DFT results

According to PBE+D3(BJ), Ga3 In5 S3 Se5 [Pm] (+3% equibiaxial strain in (001)) has an energy relative to the unstrained cell of 12.13 meV/atom and a mean in-plane stress, positive in tension of 2.362 GPa.

According to MACE-MPA-0 (machine-learned potential), Nb1 O6 Sb1 Sr2 [Amm2] (remark: without LO-TO splitting) has a highest zone-center phonon of 761 cm⁻¹.

At the r²SCAN level, Nb1 P2 Ta1 [P-6m2] (P = 16 GPa) shows a lowest optical phonon at the zone centre (negative if imaginary) of 203.9 cm⁻¹.

Measurements on Al1 Ga2 N3 (alloy, P63mc) find a band gap of 4.09 eV (film, photoluminescence peak). At the WC level, Al1 Ga2 N3 [P-3m1] (at the lattice parameters of Sc2AlN3) shows a theoretical band gap of 0.48 eV.

At the GFN1-xTB (tight binding) level, As6 B1 Ga5 [P3m1] shows a volume of 22.2 Å³ per atom.

According to GGA-PBE, Nb2 Ni1 O8 Sn1 [C2/m] (ε_biax = +1% in the (001) plane, all other strains zero) has a largest spin moment on one atom of 1.582 μB, an energy relative to the unstrained cell of 1.407 meV/atom and a mean in-plane stress, positive in tension of 1.987 GPa.

At the rev-vdW-DF2 level, Mo3 S3 Se5 W1 [P3m1] (+0.8% equibiaxial strain in (0001)) (remark: doubtful: the gap is so narrow that the bands may be inverted) shows an electron effective mass of 0.69 electron masses.

At the GGA-PBE level, Nb1 O4 V1 [Cmmm] shows a formation energy of -2.51 eV per atom.